Computed values

Formula, Space group, Case, Functional, Remark, Result, measured
cubic boron phosphide, -, -, GW (G₀W₀@PBEsol), -, "theoretical direct gap Eg,dir 4.312 eV", "BP (F-43m): smallest direct gap = 4.25 eV (film, photo- and electroreflectance)"
Ta, Im-3m, +0.5% biaxial strain in the (001) plane, PET-MAD-S 1.6 (machine-learned potential), -, atomic volume 18.2 A^3/atom, unstrained Ta (Im-3m): volume = 18.06 Å³/atom (diffraction)
D022-Ga3Ti, I4/mmm, +0.5% (001) biaxial strain, rev-vdW-DF2, -, N(E) within ~0.2 eV of EF 0.380 states/eV per atom; Fermi-surface average of vF 5.308 10⁵ m/s; E_strain 0.524 meV per atom; half-trace of the in-plane stress tensor (compression negative) 1.251 GPa, -
VZr2CN2, P-3m1, -, DFT (PBEsol), doubtful; without LO-TO splitting, top zone-centre optical mode 631 cm-1, -
SrZn2Sb2, P-3m1, -, PBE+D3(BJ), -, atomic volume 26.8 A^3/atom, volume = 27.06 Å³/atom (diffraction)
CrB-type calcium monosilicide, Cmcm, -, WC, doubtful, Fermi-surface average of vF 3.505 10⁵ m/s, -
ordered ZnS0.5Se0.5, P-6m2, -, DFT (r2SCAN), -, "theoretical direct gap Eg,dir 1.515 eV", -
TiSiC2, R3m, "biaxially strained by +2% in the (0001) plane, cell otherwise fixed", WC, -, "theoretical direct gap Eg,dir 1.390 eV", -
anatase-type zirconia, -, -, PET-OMAD-S (machine-learned potential), without LO-TO splitting, top zone-centre optical mode 604 cm-1, "ZrO2 (monoclinic, P21/c): highest zone-centre phonon = 757 cm⁻¹ (highest Raman-active mode, Raman spectroscopy)"
ZnTe, F-43m, -, PET-OMAD-S (machine-learned potential), -, atomic volume 28.0 A^3/atom, volume = 28.22 Å³/atom (diffraction)
GeSi2, I-4m2, -, DFT (PBEsol), doubtful, c-axis component of the lattice thermal conductivity tensor at room temperature 45.72 W/m-K, -
NaTlS2 (sodium thallium sulfide), R-3m, -, DFT (PBEsol), -, electron band mass 0.39 m₀, -
ZB indium phosphide, -, -, GW (G₀W₀@PBE), -, theoretical Eg 1.20 eV, "band gap = 1.34 eV (zinc blende, 300 K)"
ordered Mg0.5Zn0.5O, I41/amd, -, DFT-LDA, -, theoretical Eg 1.92 eV, "Mg0.5Zn0.5O (alloy, P63mc): band gap = 4.5 eV (film)"
GaBaSiH, Cm, -, PET-OMAD-S (machine-learned potential), -, bulk modulus B0 49 GPa, -
B1 hafnium carbide, -, -1% (001) biaxial strain, PET-OMAD-S (machine-learned potential), -, atomic volume 12.0 A^3/atom, -
NbTi2CN2, I4mm, -, PET-OMAD-S (machine-learned potential), -, atomic volume 9.9 A^3/atom, -
ordered AlP0.5Sb0.5, P-4m2, -, DFT (PBEsol), -, Debye temperature derived from elastic moduli 365.7 K, -
YPtAs (yttrium platinum arsenide), F-43m, -, DFT (PBEsol), -, bulk modulus B0 114 GPa, -
ordered AlSb0.75P0.25, P-43m, -, DFT (PBE), -, theoretical Eg 0.80 eV, -
NiAs-type SnPt, -, at 2 GPa, DFT-LDA, -, lowest zone-center optical phonon frequency (negative if imaginary) 82.45 cm-1, -
wurtzite zinc oxide, P63mc, +2.4% (0001) biaxial strain, DFT (PBEsol), -, elastic tensor component C13 99.60 GPa; elastic tensor component C33 170.0 GPa; elastic tensor component C44 39.76 GPa; E_strain 7.795 meV per atom; half-trace of the in-plane stress tensor (compression negative) 4.893 GPa; ν (Hill average) 0.359, "ZnO (P63mc): C44 = 42.5 GPa (at room temperature, on a single crystal); unstrained ZnO (P63mc): C13 = 105.1 GPa (single crystal, 300 K), C33 = 210.9 GPa (single crystal); unstrained ZnO (wurtzite, P63mc): Poisson's ratio = 0.35 (single crystal, average computed from measured stiffnesses)"
zinc-blende AlAs, F-43m, -1% uniaxial strain along [111], DFT (PBEsol), -, cell length a 5.663 angstrom; D_calc 3.727 g/cm³; mean NN distance 2.445 angstrom; shortest bond length from As to its first coordination sphere 2.445 angstrom; maximum distance from As to its first-shell neighbors 2.455 angstrom; mean transverse normal strain 0.214 %, "unstrained AlAs (F-43m): a = 5.66 Å (298 K), density = 3.7 g/cm³"
Al2GaPN2, Cm, -, DFT (PBE), -, enthalpy of formation -0.68 eV atom⁻¹, -